## cubic GaAl<sub>3</sub>Ru<sub>4</sub>Mn<sub>4</sub>Nb<sub>4</sub> (space group P-43m, #215)
OFR2 results
density of states within about 0.4 eV of the Fermi energy: 0.780 states/eV per atom
degree of spin polarisation around E<sub>F</sub>: -73.93 %
largest on-site spin moment: 1.021 μ_B

## BiCuSeTe, freestanding sheet
vdW-DF3-opt2 results
electron affinity: 4.88 eV

## monoclinic CaRbBrI<sub>2</sub> (010) surface (space group P2<sub>1</sub>/m, #11), 6.9 Å film
PBEsol+D3(BJ) results
valence band maximum below the vacuum level: 5.72 eV

## rhombohedral WSi<sub>4</sub>C<sub>5</sub> (space group R3m, #160), V<sub>Si</sub><sup>0</sup> (site 2 of 4), 40-atom cell
r²SCAN results
mean radial displacement of the defect's first coordination shell (positive outward): 0.217 Å
largest host-atom relaxation distance: 0.252 Å

## trigonal Zn<sub>5</sub>HgS<sub>5</sub>Se (space group P3m1, #156), Cl<sub>S</sub> (site 5 of 5), 1 in 20
rev-vdW-DF2 results
remark: doubtful: it includes the strain energy of another functional's geometry
substitution energy: 1.07 eV

## monoclinic Ir<sub>2</sub>Sb<sub>2</sub>TeS (space group P2<sub>1</sub>, #4)
HSE06 results
m<sub>e</sub>*: 0.48 m0

## triclinic MoNCl<sub>3</sub> (space group P-1, #2), freestanding sheet, 1 layer
vdW-DF2 results
electron affinity: 6.20 eV

## rock-salt CaO (space group Fm-3m, #225)
PBEsol results
mean atomic volume: 13.5 Å^3/atom
lab value: volume = 13.97 Å³/atom (293 K, diffraction)

## RuPtNi2Si8 (space group P-1), Co substituting for Ni, 1 in 6
HSE06 results
density of states within about 0.4 eV of the Fermi energy: 0.194 states/eV per atom

## orthorhombic GaIn<sub>4</sub>Te<sub>4</sub>Se (100) surface (space group Imm2, #44), 8.5 Å film
HSE06 results
calculated band gap: 0.00 eV

## orthorhombic Au<sub>4</sub>K<sub>4</sub>Se<sub>7</sub>S (space group Imm2, #44)
r²SCAN results
m<sub>e</sub>*: 0.66 m0

## IrPtGe4 (space group I41/amd), (110) surface, 6.3 Å film
r²SCAN results
specific surface energy: 1.04 J/m2

## tetragonal Ga<sub>2</sub>CoIr (space group P4/mmm, #123)
r2SCAN+rVV10 results
net spin moment: 0.14 μB/atom

## orthorhombic MoNbTaP<sub>3</sub> (010) surface (space group Amm2, #38), 9.8 Å film
PET-MAD-S 1.6 (machine-learned potential) results
remark: doubtful: the cells may differ in a second way, such as a distortion that only some of them made, so their differences needn't come from the stated change
specific surface energy: 2.41 J/m2

## trigonal CdPb<sub>2</sub>SeTe<sub>2</sub> (space group P3m1, #156), O<sub>i</sub><sup>0</sup>, 24-atom cell, from the pure elements
r²SCAN results
energy of formation: -0.79 eV

## hexagonal Mg<sub>7</sub>Sb (space group P-6m2, #187), V<sub>Mg</sub><sup>0</sup> (site 1 of 3), 48-atom cell
r²SCAN results
mean radial displacement of the defect's first coordination shell (positive outward): -0.021 Å
largest host-atom relaxation distance: 0.091 Å

## tetragonal Zn<sub>2</sub>CuAg (space group I-4m2, #119)
MGGAC results
density of states within about 0.4 eV of the Fermi energy: 0.209 states/eV per atom

## monoclinic ScSeS (space group C2/m, #12)
HSE06 results
unit-cell parameter a: 14.12 Å
unit-cell parameter b: 3.811 Å
lattice constant c: 5.152 Å
volumetric mass density: 3.784 g/cc
mean nearest-neighbor separation: 2.506 Å
angle between the a and c axes of the conventional cell: 99.14 deg

## trigonal Cd<sub>6</sub>STe<sub>5</sub> (space group P3m1, #156), As<sub>Te</sub> (site 1 of 5), 1 in 15
PBEsol results
remark: doubtful
total magnetic moment per cell: 0.345 μ_B
largest on-site spin moment: 0.053 μ_B

## orthorhombic CrW (001) surface (space group Imma, #74), 12.8 Å film
LDA results
remark: doubtful: it includes the strain energy of another functional's geometry
specific surface energy: 3.50 J/m2

## trigonal AlGa<sub>4</sub>In<sub>3</sub>N<sub>8</sub> (space group P3m1, #156), V<sub>In</sub><sup>0</sup> (site 1 of 3), 48-atom cell
r²SCAN results
mean radial displacement of the defect's first coordination shell (positive outward): 0.072 Å
largest host-atom relaxation distance: 0.119 Å

## SrNiSiN (space group P4/nmm)
PBEsol results
bulk modulus: 112 GPa

## monoclinic Ta<sub>2</sub>Hf<sub>3</sub>Se<sub>10</sub> (space group C2/m, #12), freestanding sheet, 2 layers
BEEF-vdW results
density of states within about 0.2 eV of the Fermi energy: 0.355 states/eV per atom

## Na4InBr5 (space group I4/m), (100) surface, 14.4 Å film
HISS+SOC results
calculated band gap: 3.07 eV